Crystal & Symmetry & Case & Method & Remark & Result & lab value \\
\hline
KAgTe & P4/nmm & - & a fit to the RPA's screening (on r2SCAN's bands) & - & screening wavenumber 1.17 Å⁻¹ & - \\
BiTeSe & C2/m & - & HSE06 hybrid DFT & - & calculated smallest valence-to-conduction band separation at the same k-point 0.77 eV & - \\
Mn$_5$Co$_3$ & Cmmm & - & r2SCAN meta-GGA & - & shear modulus G 99 GPa; Young's modulus 241 GPa & - \\
Cu$_2$HgGeTeS$_3$ & Cm & - & HSE06 hybrid DFT & - & calculated smallest valence-to-conduction band separation at the same k-point 0.91 eV; calculated E$_g$ (with SOC) 0.86 eV; crystallographic density D$_x$ 5.84 g/cm3; ΔE vs. competing phases 61 meV/atom & - \\
Ag2SnTe2Se & Cmc21 & (100) surface & r2SCAN+rVV10 & - & surface energy σ 0.25 J/m^2 & - \\
(101) InBF$_4$ surface & Pnma & - & r2SCAN+rVV10 & perhaps lowered by a distortion & surface energy σ 0.15 J/m^2 & - \\
(112) Sc$_2$Au surface & Pnma & - & r2SCAN meta-GGA & - & workfunction 3.64 eV & - \\
Ba$_{11}$Sr$_4$LuO$_{16}$ & I4/mmm & - & r2SCAN0 & - & calculated VBM–CBM gap 0.00 eV & - \\
Li2AgF4 & C2/c & (11-1) surface & r2SCAN meta-GGA & - & surface energy σ 0.38 J/m^2 & - \\
cubic BaZrO$_3$ & - & - & r2SCAN meta-GGA & - & ion-clamped dielectric constant (r²SCAN) 4.48 & electronic permittivity 4 \\
(110) NiCd$_4$In$_7$Sn$_4$As$_{16}$ surface & I$\bar{4}$ & - & r2SCAN+rVV10 & - & surface energy σ 0.88 J/m^2 & - \\
CuAuInAlTe$_4$ & I$\bar{4}$ & - & HSE06+D3 & - & calculated smallest valence-to-conduction band separation at the same k-point 1.27 eV; calculated E$_g$ (with SOC) 1.06 eV; crystallographic density D$_x$ 6.59 g/cm3; ΔE vs. competing phases 15 meV/atom & - \\
(10$\bar{1}$0) La$_3$CuGeSe$_7$ surface & P6$_3$ & - & r2SCAN meta-GGA & - & surface energy σ 0.57 J/m^2 & - \\
Ca$_3$MoO$_6$ & R$\bar{3}$ & zinc in an interstitial position & r2SCAN, against HSE06's band edges & - & donor transition level below the conduction band minimum 0.65 eV; ionisation energy of the defect's deepest level with respect to the closer band edge 0.96 eV & - \\
Cu$_{16}$Hg$_7$OsSi$_8$Te$_{24}$S$_8$ & Cm & - & r2SCAN+rVV10 & - & net magnetic moment μ 0.00 Bohr magnetons per atom & - \\
Pb$_{16}$Zn$_4$HfTi$_3$Nb$_8$O$_{48}$ & Cm & - & r2SCAN meta-GGA & - & V/N 13.6 Å³ per atom & - \\
BiAlTeO$_6$ & P$\bar{3}$1c & - & r2SCAN+rVV10 & - & V/N 12.3 Å³ per atom & - \\
In6TeO12 & R-3 & - & r2SCAN meta-GGA & - & shear modulus G 66 GPa; Young's modulus 175 GPa & - \\
Pd2Ag2Al & I4/mmm & - & DFT (PBEsol) & - & heat of formation -0.49 eV atom⁻¹ & - \\
CaRh2O4 & Pnma & - & r2SCAN meta-GGA & - & crystallographic density D$_x$ 6.79 g/cm3; ΔE vs. competing phases -45 meV/atom; cohesive energy of the solid 5.14 eV atom⁻¹ & - \\
tetragonal BaO2 & I4/mmm & - & r2SCAN+rVV10 & - & V/N 16.3 Å³ per atom & volume 16.33 Å³/atom (diffraction) \\
Ba$_3$Fe$_2$TiO$_8$ & Ama2 & - & r2SCAN+U & - & maximum on-site magnetic moment 3.74 Bohr magnetons; saturation magnetic polarisation J$_s$ 0.00 T; FM stabilisation energy against the most favourable competing order -24 meV per magnetic atom & - \\
black P & Cmce & - & r2SCAN+rVV10 & - & V/N 19.7 Å³ per atom & volume 19.03 Å³/atom (293 K, diffraction) \\
NiZnAl4 & I41/amd & (213) surface, no spin & r2SCAN meta-GGA & - & surface energy σ 1.41 J/m^2 & - \\